DFT results

ordered InSe0.75S0.25 (space group P3m1); HSE03; calculated maximum gap around the Fermi energy: 1.078 eV; calculated E_LUMO − E_HOMO: 1.078 eV
B2AsSb (space group R3m); PBE+D3(BJ); calculated maximum gap around the Fermi energy: 0.747 eV; calculated E_LUMO − E_HOMO: 0.747 eV
double perovskite InAgCs2F6, F-site O (O_{F}), 8.33% O; r²SCAN; calculated maximum gap around the Fermi energy: 1.974 eV; calculated E_LUMO − E_HOMO: 0.000 eV
Sn3ZrSe8 (space group P-3m1); HSE; calculated maximum gap around the Fermi energy: 0.652 eV; calculated E_LUMO − E_HOMO: 0.652 eV
Zr2PbMgS6 (space group Pm), Zr-site Ta (Ta_{Zr}), 1 in 6; GGA-PBEsol; calculated maximum gap around the Fermi energy: 1.226 eV; calculated E_LUMO − E_HOMO: 0.000 eV
stannite SnCoCu2S4; HSE03; calculated maximum gap around the Fermi energy: 1.311 eV; calculated E_LUMO − E_HOMO: 1.311 eV; maximum spin magnetic moment on a single atom: 2.449 μ_B
NaCuO2 (space group C2/m); HSE (remark: doubtful); calculated maximum gap around the Fermi energy: 2.464 eV
alpha-quartz SiO2 (space group P3_121), neutral O vacancy (V_{O}), 27-atom cell; PBE+D3; calculated maximum gap around the Fermi energy: 5.452 eV; calculated E_LUMO − E_HOMO: 5.452 eV [measured: SiO2 (P3221): optical gap 8.5 eV (the onset of absorption, not the exciton's peak, at 80 K, by optical absorption, on a single crystal)]
wurtzite BP; r²SCAN; calculated maximum gap around the Fermi energy: 1.053 eV; calculated E_LUMO − E_HOMO: 1.053 eV [measured: BP (F-43m): band gap 2.0 eV (298 K)]
SnGe3Si2N8 (space group Pm), neutral Sn-on-Si antisite (site 1 of 2), 28-atom cell; HSE06@PBE; calculated maximum gap around the Fermi energy: 3.193 eV; calculated E_LUMO − E_HOMO: 3.193 eV
Pt2Ti2GeSi (space group P-4m2), Ge-site As (As_{Ge}), 1 in 4; optB88-vdW (remark: doubtful: the moment doesn't fit the electron count, so bands are partly filled on this k-mesh); calculated maximum gap around the Fermi energy: 0.814 eV; calculated E_LUMO − E_HOMO: 0.000 eV
ordered GeS0.5Te0.5 (space group Cm); r²SCAN; calculated maximum gap around the Fermi energy: 0.475 eV; calculated E_LUMO − E_HOMO: 0.475 eV
Ta2O5 (space group C2/m), O-site P (P_{O}) (site 1 of 3), 5% P; PBE0@PBE (remark: doubtful); calculated maximum gap around the Fermi energy: 2.196 eV [measured: undoped Ta2O5 (phase not stated): band gap 3.9 eV]
Sb2Te3, Te-site P (P_{Te}) (3-fold site) in a sheet, 16.7% P; PBE+D3; calculated maximum gap around the Fermi energy: 0.733 eV; calculated E_LUMO − E_HOMO: 0.000 eV
Ga8Te2Se5S (space group P3m1), Te-site Br (Br_{Te}) (site 2 of 2), 16.7% Br; optB88-vdW; calculated maximum gap around the Fermi energy: 0.310 eV; calculated E_LUMO − E_HOMO: 0.000 eV
GeSe, neutral Ge vacancy (V_{Ge}) in a sheet, 36-atom cell; GGA-PBEsol; calculated maximum gap around the Fermi energy: 1.090 eV; calculated E_LUMO − E_HOMO: 0.000 eV
Ca3SnSe4 (space group Pmmm), neutral F interstitial, 32-atom cell; r²SCAN; calculated maximum gap around the Fermi energy: 1.254 eV; calculated E_LUMO − E_HOMO: 0.000 eV
ordered Ge0.25Si0.75O2 (space group C2/m); MS2; calculated maximum gap around the Fermi energy: 4.383 eV; calculated E_LUMO − E_HOMO: 4.383 eV
MoWS2Se2 (space group P3m1), neutral S vacancy (V_{S}) (site 2 of 4), 36-atom cell; GFN1-xTB (tight binding); calculated maximum gap around the Fermi energy: 0.484 eV; calculated E_LUMO − E_HOMO: 0.484 eV [measured: MoWS2Se2 (alloy, P63/mmc): optical gap 1.74 eV (nanostructure, UV-Vis absorbance)]
paraelectric SbSI (space group Pnma), neutral Sb vacancy (V_{Sb}), 24-atom cell; rev-vdW-DF2; calculated maximum gap around the Fermi energy: 1.275 eV; calculated E_LUMO − E_HOMO: 0.000 eV [measured: undoped SbSI (paraelectric orthorhombic Pnma): band gap 1.89 eV (single crystal, 300 K, optical absorption spectroscopy)]
ordered Hf0.75Zr0.25O2 (space group I-42m), neutral antisite Zr on the Hf sublattice (Zr_{Hf}) (site 1 of 2), 24-atom cell; WC; calculated maximum gap around the Fermi energy: 4.362 eV; calculated E_LUMO − E_HOMO: 4.362 eV
Nb2LiNaO6 (space group R3), Na-site Hg (Hg_{Na}), 1 in 4; HSE06@PBE; calculated maximum gap around the Fermi energy: 3.380 eV; calculated E_LUMO − E_HOMO: 1.009 eV; total magnetic moment per cell: 0.999 μ_B; maximum spin magnetic moment on a single atom: 0.355 μ_B
ordered Mg0.5Zn0.5O (space group R3m), Zn-site Ni (Ni_{Zn}) (site 1 of 2), 1 in 8; r²SCAN; calculated maximum gap around the Fermi energy: 1.242 eV; calculated E_LUMO − E_HOMO: 0.000 eV [measured: Mg0.5Zn0.5O (alloy): band gap 4.5 eV (film, metastable solid solution)]
ordered Hf0.25Zr0.75O2 (space group Amm2); HSE; calculated maximum gap around the Fermi energy: 5.772 eV; calculated E_LUMO − E_HOMO: 5.772 eV
InScSiGeO7 (space group P1), neutral Li interstitial (Li_{i}), 33-atom cell; DFT-LDA; calculated maximum gap around the Fermi energy: 2.712 eV; calculated E_LUMO − E_HOMO: 0.000 eV
ordered Si0.5Ge0.5 (space group Imm2), neutral antisite Ge on the Si sublattice (Ge_{Si}), under -1.2% of biaxial strain in the (110) plane, 32-atom cell; HSE06@PBE; calculated maximum gap around the Fermi energy: 0.965 eV; calculated E_LUMO − E_HOMO: 0.965 eV [measured: Si0.5Ge0.5 (alloy, amorphous): optical gap 1.43 eV (film, hydrogenated a-Si,Ge:H, about 50 at.% Ge, magnetron sputtered, Tauc plot)]
perovskite MgKH3; r²SCAN; calculated maximum gap around the Fermi energy: 3.187 eV; calculated E_LUMO − E_HOMO: 3.187 eV
wurtzite InP (space group P63mc); HSE; calculated maximum gap around the Fermi energy: 1.805 eV; calculated E_LUMO − E_HOMO: 1.805 eV [measured: InP (P63mc): band gap 1.42 eV (nanostructure, 300 K, photoluminescence)]
PbSb2O6 (space group P-31m), Sb-site W (W_{Sb}), 1 in 12; PBE0 (remark: doubtful); calculated maximum gap around the Fermi energy: 2.089 eV [measured: undoped PbSb2O6 (P-31m): band gap 3.54 eV (powder, UV-vis diffuse reflectance)]
MnNi3F8 (space group P2/m), neutral Mn-on-Ni antisite (site 1 of 2), 24-atom cell; HSE; calculated maximum gap around the Fermi energy: 4.241 eV; calculated E_LUMO − E_HOMO: 4.241 eV; total magnetic moment per cell: 3 μ_B; maximum spin magnetic moment on a single atom: 4.614 μ_B
SnPbS2 (space group Amm2); HSE06@PBE; calculated maximum gap around the Fermi energy: 1.008 eV; calculated E_LUMO − E_HOMO: 1.008 eV [measured: SnPbS2 (Pnma): optical gap 1.05 eV]
ordered AlP0.5As0.5 (space group R3m), As-site Sn (Sn_{As}), under +1.2% of biaxial strain in the (0001) plane ({111} on the underlying cubic axes), 1 in 7; DFT-LDA; calculated maximum gap around the Fermi energy: 0.970 eV; calculated E_LUMO − E_HOMO: 0.000 eV